Simulation summary

* lead metastannate [R-3, no. 148]: GW (G0W0 from r2SCAN) calculated lowest direct band-gap energy E_dir 4.581 eV; vs observed: PbSnO3 (Fd-3m): band gap 2.8 eV (powder, UV-vis diffuse reflectance)
* AuCoCaSi₂ [I-4m2, no. 119]: SevenNet-0 (machine-learned potential) C44 26.77 GPa, Poisson's ratio (Hill) 0.386, aggregate compressional wave velocity VP 4.331 km s⁻¹, transverse elastic wave velocity in the polycrystal 1.869 km s⁻¹, Debye temperature from elastic constants 244.4 K
* InSbS₂ [P2/m, no. 10]: DFT-HSE06 calculated Eg 0.00 eV
* ZnMgPI [Pmm2, no. 25]: SCAN (remark: doubtful: it includes the strain energy of another functional's geometry) enthalpy of formation -0.67 eV per atom
* Cu₂PdIr₃ [P4mm, no. 99]: SevenNet-l3i5 (machine-learned potential) enthalpy of formation 0.11 eV per atom
* NpSO5, sheet, +2.4% biaxial strain in its plane: HISS electron affinity 4.93 eV
* ordered SnS₀.₂SeTe₀.₈ [P3m1, no. 156], -1% isotropic strain within the (0001) plane: rev-vdW-DF2 mean atomic volume 27.8 Å³/atom
* SnCl₃Br [Pmn2₁, no. 31], pressure: 1 GPa: DD-r2SCANH calculated Eg 5.90 eV
* Hf₃W₂C₅ [R-3m, no. 166]: DFT-PBEsol D(E) averaged from about 0.2 eV below to about 0.2 eV above EF 0.323 states/eV per atom
* ordered HgMnSe₀.₅Te₁.₅ [P3m1, no. 156]: MACE-MPA-0 (machine-learned potential) mean atomic volume 33.7 Å³/atom
* Rh₂TaMg [P4/mmm, no. 123]: optPBE-vdW R at 589 nm 48.15 %, index of refraction at 589 nm 3.162, extinction coefficient κ (λ = 589 nm) 2.659, index of refraction at 193 nm 1.119, extinction coefficient κ (λ = 193 nm) 2.410
* ordered W₀.₇₅Mo₀.₂₅SeTe [Pm, no. 6], +3% isotropic strain within the (001) plane: r2SCAN+D3(BJ) mean atomic volume 24.6 Å³/atom
* PdTi₅ [P4/mmm, no. 123], [001] axis strained uniaxially by -0.8%: DFT (LDA) D(E) averaged from about 0.2 eV below to about 0.2 eV above EF 1.315 states/eV per atom
* ZrTa₄ [I4/m, no. 87]: PET-OMat-S (machine-learned potential) C44 31.80 GPa, Poisson's ratio (Hill) 0.401, aggregate compressional wave velocity VP 3.701 km s⁻¹, transverse elastic wave velocity in the polycrystal 1.507 km s⁻¹, Debye temperature from elastic constants 189.9 K
* In₂Sr₃Ge₄ [C2/m, no. 12]: DFT-PBEsol mean atomic volume 25.8 Å³/atom
* ordered CdSnAs₀.₅Sb₁.₅ [C2, no. 5]: DFT (LDA) calculated Eg 0.00 eV